Simulation summary

Ag2MgSiTe4 in Pc was studied in r²SCAN, where its magnetic moment equals 0.00 μB/atom. Within r²SCAN, MoAlP in P4/nmm, #129 is found to have a formation energy of -0.51 eV/atom. CuAlOTe in P4/nmm, #129 was studied in r2SCAN+rVV10, where its volume equals 15.6 Å³/atom. Within r²SCAN, 9R diamond (C) in R3̄m, #166 is found to have a volume of 5.7 Å³/atom. Experimentally, C (Fd-3m) has a volume of 5.67 Å³/atom (303 K, diffraction).